Computed values

formula	symmetry	system	functional	result	experiment
Ta₂WS₆	Cm, #8	+2% biaxial strain in the (001) plane	PW91	DOS near E_F (about ±0.2 eV) 0.549 states/eV per atom	-
Zr₂Ni	I4/mcm, #140	-	GGA-PBEsol	DOS near E_F (about ±0.2 eV) 1.026 states/eV per atom; T_m 1302 K	melting point 1393 K
NaCl-type cerium monocarbide	-	on the lattice of CeN	GGA-PBE	DOS near E_F (about ±0.2 eV) 0.897 states/eV per atom	-
ordered Ta₀.₇₅Nb₀.₂₅Ge	Pmmm, #47	-	GGA-PBEsol	DOS near E_F (about ±0.2 eV) 0.637 states/eV per atom	-